Simulation summary

zinc-blende ZnS [F-43m]; SCAN; a-axis lattice constant: 5.374 Å; vs lab value: a = 5.409 Å (sphalerite (zinc blende))
zinc-blende GaAs [F-43m]; LAK; stiffness matrix element C33: 114 GPa; stiffness matrix element C44: 62.7 GPa; stiffness matrix element C66: 62.7 GPa; vs lab value: C44 59.4 GPa (zincblende, single crystal, pure)
CrBr3 [R-3]; vdW-DF3-opt2; mean atomic volume: 26 Å³/atom; vs lab value: volume 25.74 Å³/atom (diffraction)
Nb2SnC MAX phase [P6_3/mmc]; r²SCAN; formation enthalpy: -0.5 eV/atom
Ba3MgNb2O9 [P-3m1]; HSE06 (remark: of the electrons alone, at long wavelengths); real part of the refractive index: 2.06; optical anisotropy Δn: 0.0286
NiAs-type PtPb; PBEsol; formation enthalpy: -0.2 eV/atom; vs lab value: formation enthalpy -69 kJ/mol (give or take 0.034, by direct synthesis calorimetry)
TmPO4 [I4_1/amd]; r2SCAN+rVV10; mean atomic volume: 11 Å³/atom; vs lab value: volume 11.62 Å³/atom (diffraction)
rock-salt CaSe, r2SCAN+rVV10 optimized structure; HISS; calculated energy band gap: 3.4 eV; vs lab value: band gap 3.85 eV (NaCl type, single crystal, 2 K, indirect, X conduction band to Gamma valence band)
argyrodite-type Ag8SiS6 [Pna2_1]; PBE (remark: it relaxed far from the starting structure); formation enthalpy: -0.2 eV/atom
MgZn2-type ScFe2; BEEF-vdW; formation enthalpy: -0.2 eV/atom
CuNb3O8 [P2_1/c]; revPBE; calculated minimum vertical gap between the valence and conduction bands: 0.89 eV; vs lab value: smallest direct gap 1.45 eV (powder, optical absorption edge)
corundum-type Mg4Ta2O9 [P-3c1]; optB88-vdW; mean atomic volume: 11 Å³/atom; vs lab value: volume 10.82 Å³/atom (diffraction)